First-principles data

Task: estimate the rSCAN result for trigonal In₂AlAs₂Sb in P3m1.
Answer: volume 29 Å^3/atom

Experiment gives unstrained PbI2 (P-3m1) a band gap of 2.6 eV (300 K).
Task: estimate the PBE0 result for 2H-PbI₂ in P-3m1 (ε_biax = -1.5% in the (0001) plane).
Answer: calculated E_gap 3.6 eV

Task: estimate the r2SCAN result for tetragonal LuYAl₂O₆ in I-42m.
Answer: volume 10 Å^3/atom

Experiment gives Ag (Fm-3m) a volume of 17.06 Å³/atom (diffraction).
Q: What does PET-OMAD-S (machine-learned potential) give for fcc Ag?
A: The volume is 17 Å^3/atom.

Task: estimate the PBE result for tetragonal GeHf₅N₈ in I-4.
Answer: density 8.611 g/cm^3, mean nearest-neighbor separation 1.991 Å, cell parameter a 7.569 Å, c 7.252 Å and average distance from the Hf site to its 4 nearest neighbors 2.062 Å

Q: What does GFN1-xTB (tight binding) give for cubic ordered InAs₀.₇₅P₀.₂₅ in P-43m?
A: The B0 is 56 GPa.

When BaSnO3 (Pm-3m) is measured, the band gap is 3.0 eV (cubic perovskite, indirect, approximate).
Q: What does LDA give for cubic BaSnO₃ in Pm-3m?
A: The calculated E_gap is 1.0 eV.

Q: What does rev-vdW-DF2 give for orthorhombic AlB₅N₆ in Amm2 (at 4 GPa) (remark: doubtful)?
A: The hole effective mass mh* harmonically averaged over directions is 1.152 m0.

Task: estimate the WC result for tetragonal PtNi₂ in I4/mmm.
Answer: density of states within about 0.2 eV of the Fermi energy 1.624 states/eV per atom, mean magnitude of the group velocity on the Fermi surface 2.796 10⁵ m/s, spin polarization around the Fermi energy -68.90 % and maximum spin magnetic moment on a single atom 0.721 μ_B

Task: estimate the PBEsol result for Cs2NaBiF6 in P4/mmm.
Answer: ΔHf -2.6 eV per atom

Task: estimate the PBE+D3 result for tetragonal In₂GaAs₃ in I-4m2.
Answer: volume 27 Å^3/atom

Task: estimate the SevenNet-0 (machine-learned potential) result for trigonal ordered Mg₀.₃₇₅Zn₀.₆₂₅O in P3m1 (uniaxially strained by +1% along [1-100]).
Answer: volume 12 Å^3/atom